[DFT-PBE] LaZrOs₄ in P6₃mc, (10-10) slab: surface energy σ = 1.84 J m-2
[vdW-DF3-opt2] GeO in P21/c: formation energy per atom = -1.32 eV atom⁻¹; vs measured: GeO (phase not stated): formation enthalpy -261.9 kJ/mol (298 K)
[DFT-r2SCAN] Ni₁₁Bi₃As₁₀ in R-3m: formation energy per atom = -0.23 eV atom⁻¹
[DFT-PBEsol] Hf₅GaGe₃ in P6₃/mcm, compare: mixture: PBEsol equilibrium volume = 17.90 Å³ per atom, formation energy calculated with the PBEsol functional = -0.702 eV atom⁻¹
[HSE (25% exact exchange in Si, 33% in Ge)] Si grown at 1200 °C and doped with B to 10^20.41 cm⁻³: acceptor level measured from the valence-band edge = 0.0283 eV
[r²SCAN+rVV10] ThIrSn₃ in I4mm, (112) slab: surface energy σ = 0.75 J m-2
[the learned potential PET-MAD (on structures that it relaxed and DFT didn't)] LaMg2Ni in Cmcm, ion: H, by: interstitial: H interstitial migration energy Em (machine learning interatomic potential) = 0.29 eV, Em (H_i, 3D, MLIP) = 0.51 eV
[G0W0@r²SCAN, before the exciton] InAsO₄ in P2/c: calculated G₀W₀ quasiparticle gap (excitonic effects neglected) = 3.67 eV
[DFT-r2SCAN] fluorite-type BaBr₂: volume per atom = 38.4 Å³ per atom; vs measured: BaBr2 (Pnma): volume 33.90 Å³/atom (diffraction)
[DFT-r2SCAN] Y₂O₂(CO₃) in Cmcm: volume per atom = 12.1 Å³ per atom
[DFT-HSE06] CdBeTe₂ in I-42d: calculated Eg (direct) = 2.67 eV
[DFT-HSE06] Li3VS4 in P-43m: calculated Eg (direct) = 3.26 eV
[PBEsol] Ge: germanium with 2 C and 1 N added, and 4 Ge removed, in charge state −1, structure c2322c: net change in energy since the start = -0.08 eV
[PBE (216 sites)] negatively charged NV center with a back carbon atom in cubic SiC strained by (−2%, −2%, 0%): D value = 1180 MHz, rhombic zero-field splitting parameter E = 214 MHz, isotropic ¹³C HFCC at C1 = 57.6 MHz, anisotropic component b of the hyperfine interaction with ¹³C at C1 = 28.3 MHz
[DFT-r2SCAN] KScO₂ in R-3m: self-trapping energy for holes = 0.43 eV, hole polaron level above the VBM = 1.46 eV
[r²SCAN+rVV10] CaMgSn2O6 in R3: hole effective mass in the heaviest direction = 9.36 m_0, splitting between the top two valence bands at the VBM = 0.26 eV, minimum energy separation to the next conduction band for states near the CBM = 3.93 eV, smallest energy separation to the next band among states near the valence band maximum = 0.03 eV
[DFT-r2SCAN] SrPdPb in Pnma, (100) slab: work function φ = 2.50 eV
[DFT-r2SCAN] LaPd in Fm-3m, spin polarisation off: ρ = 7.45 g cm⁻³, E_coh = 4.79 eV atom⁻¹, D(EF) = 0.587 per eV per atom
[HSE (33% exact exchange) defect energies in mass action] GaAs with 40% GaP, doped with 10^17.15 cm⁻³ Be, grown at 600 °C with anion share 0.4 (remark: an upper limit): log10 of the compensating charge density in cm⁻³ = 12
[DFT-r2SCAN] CsPaO3 in Pm-3m: formation energy per atom = -3.30 eV atom⁻¹
[DFT-PBEsol] YAgSi in Pnma: ρ = 6.43 g cm⁻³, D(EF) = 0.18 per eV per atom
[DFT-r2SCAN] ordered Hf₀.₅Ti₀.₅N in I4₁/amd, anion: N: ΔE_rxn for hydrolytic decomposition yielding NH₃ = -2.08 eV per H₂O
[DFT-PBE] Au/Pd(100) grown at −2% strain, 330 K and 0.5 ML s⁻¹: on-terrace diffusion activation energy Ea = 0.553 eV, migration barrier over a descending step = 0.483 eV
[DFT-r2SCAN] La₂O₂Te in I4/mmm, (105) slab: surface energy σ = 0.76 J m-2